DFT results

crystal	symmetry	case	theory	remark	result	lab value
fcc Ir	-	-	AM05	-	density of states within about 0.2 eV of the Fermi level 0.882 states/eV per atom; mean Fermi velocity 8.107 10⁵ m/s; shear modulus (Hill average) 251.1 GPa; Young's modulus (Hill average) 621.3 GPa; elastic constant C11 660.3 GPa; elastic constant C12 261.4 GPa	shear modulus 221 GPa (fcc), Young's modulus 517 GPa (fcc, 293 K, static), C11 580 GPa (single crystal, 300 K), C12 242 GPa (single crystal, 300 K)
CuO	Fm-3m, no. 225	-	LDA (VWN)	-	density of states within about 0.2 eV of the Fermi level 0.734 states/eV per atom; mean Fermi velocity 4.646 10⁵ m/s	-
CuIn	R-3m	on the lattice of AuIn	PBE	doubtful: it relaxed to a cell whose proportions differ from the given one's by over 8%	density of states within about 0.2 eV of the Fermi level 0.418 states/eV per atom	-
Hf2Zr3Al	R32, no. 155	-	PBE	-	density of states within about 0.2 eV of the Fermi level 0.898 states/eV per atom	-
MoPF	P-6m2, no. 187	-	SCAN	doubtful	density of states within about 0.2 eV of the Fermi level 0.843 states/eV per atom	-
Cr2Te3	R-3, no. 148	uniaxial [0001] strain of +3.6%, laterally clamped	PBEsol	doubtful	density of states within about 0.2 eV of the Fermi level 0.301 states/eV per atom; spin polarisation near the Fermi level 44.61 %	-
AuB3O6	C2, no. 5	-	PBEsol	-	density of states within about 0.2 eV of the Fermi level 0.161 states/eV per atom	-
BiSb	F-43m, no. 216	-	WC	-	density of states within about 0.2 eV of the Fermi level 0.502 states/eV per atom	-